Computed values

Q: What does HISS give for La6Al2O (Fm-3m) (+1.5% [110] uniaxial strain)?
A: The cell volume per atom is 30 Å³ per atom.

Task: estimate the sX-LDA result for Mg2Ge2PBiAs2 (C2) (remark: doubtful: it includes the strain energy of another functional's geometry).
Answer: alloy formation enthalpy from the C2 parent compounds Mg2Ge2PAs3 and Mg2Ge2PBi3 19.15 meV/atom

Q: What does r2SCAN meta-GGA give for Zr2N (I4_1/amd) ((001) plane strained biaxially by +4.5%)?
A: The lattice strain Δd/d_0 of the (001) planes is -3.690 %.

Task: estimate the GW (G₀W₀@r²SCAN) result for Ga2AlSbAs2 (Cm).
Answer: theoretical band gap E_g 1.6 eV

Task: estimate the DFT (PBEsol) result for Ba3Mg3Pd3Zn2Cd (Cm).
Answer: longitudinal wave speed c_L in a polycrystal 3.316 km s⁻¹, transverse wave speed c_T in a polycrystalline solid 1.722 km s⁻¹ and elastic-constant Debye temperature T_D 193.5 K

Experimentally, unstrained MoPt2 (Immm) has a volume of 15.06 Å³/atom (diffraction).
Q: What does DFT-LDA give for MoPt2 (Immm) (-1.5% [100] uniaxial strain)?
A: The cell volume per atom is 15 Å³ per atom.

Task: estimate the r²SCAN+D3(BJ) result for Re4S5Se3 (Cm).
Answer: ΔH_f -0.4 eV atom⁻¹

Q: What does HSE06 hybrid DFT give for SrCaSn (F-43m)?
A: The theoretical band gap E_g is 1.1 eV.